Calculated properties

Calculations on Zn2Mg2BeTe5 (space group #160) (+2.4% uniaxial deformation along [1-100]) with PET-OMAD-S+D3(BJ) (machine-learned potential) yield a volume of 28.0 Å³/atom.

With r2SCAN+rVV10, we obtain for Al3CuRh2 (space group #65) a volume of 13.1 Å³/atom.

With GAM, we obtain for Fe4TiTa (space group #216) (remark: doubtful) a volume of 13.6 Å³/atom.

Calculations on NiCo3Fe8 (space group #12) with GGA-PBEsol yield a volume of 11.1 Å³/atom.

With TPSS, we obtain for RbNaMg2P2 (space group P4mm) a volume of 25.6 Å³/atom.

Calculations on Ti3VC2Ga2 (space group #156) with GGA-PBEsol yield a volume of 12.9 Å³/atom.

With PET-OMat-S (machine-learned potential), we obtain for Hf2CuSb3 (space group #115) a volume of 21.9 Å³/atom. In the lab, it shows a volume of 22.03 Å³/atom (diffraction).

Calculations on Sr2PtO4 (space group Cmmm) with SG4 yield a volume of 16.7 Å³/atom.

With r²SCAN, we obtain for Al2GaPd2 (space group #164) a volume of 16.0 Å³/atom.

Calculations on Nb4Rh4SbP3 (space group P-43m) with r²SCAN yield a volume of 17.4 Å³/atom.

With r²SCAN, we obtain for Sn4AsI2Br3 (space group #12) a volume of 35.1 Å³/atom.

Calculations on Mn3Al2Nb (space group #123) with PET-OMat-S (machine-learned potential) yield a volume of 13.5 Å³/atom.